Computed values

* Sn4AuP2 (space group C2/m, monoclinic): SevenNet-0 (machine-learned potential) shear modulus (Hill average) 15.06 GPa, Young's modulus (Hill average) 41.29 GPa, Poisson's ratio (Hill average) 0.371, longitudinal speed of sound in a polycrystal 3.235 km/s, transverse speed of sound in a polycrystal 1.465 km/s, elastic Debye temperature 168.6 K
* SnZnEr (space group P63/mmc, hexagonal): HSE magnetic moment 1.01 μB per atom
* Ga4Al2As3Bi3 (space group P3m1, trigonal): WC volume 27.2 Å³ per atom
* Sn2CuNi4Sb (space group I4/mmm, tetragonal): SOGGA11 volume 17.8 Å³ per atom
* Ta (space group Fm-3m): RPA@r²SCAN energy relative to the Pm-3n structure 208.1 meV/atom
* Au2PtAl3 (space group P4/mmm, tetragonal): MACE-MPA-0 (machine-learned potential) (remark: doubtful: it relaxed to a cell whose proportions differ from the given one's by over 8%) formation energy -0.49 eV per atom
* Cr2TiTa2C5 (space group R3m): rMS-RPBEl (remark: doubtful) volume 10.1 Å³ per atom
* Mg8SSe7 (space group P3m1): vdW-DF-C09 hole mass (harmonic mean over directions) 0.722 m_e
* Bi2In8AsP3 (space group Pm, monoclinic): GFN1-xTB (tight binding) volume 25.2 Å³ per atom
* Cu3P (space group Pm-3m, cubic): MACE-MPA-0 (machine-learned potential) volume 20.8 Å³ per atom; vs experiment: Cu3P (P63cm): volume 12.61 Å³/atom (diffraction)
* Mn2O3 (space group Ia-3, cubic): SevenNet-0 (machine-learned potential) volume 11.1 Å³ per atom; vs experiment: volume 10.43 Å³/atom (diffraction)
* SrTe3 (space group P-421m): r²SCAN bulk modulus 30 GPa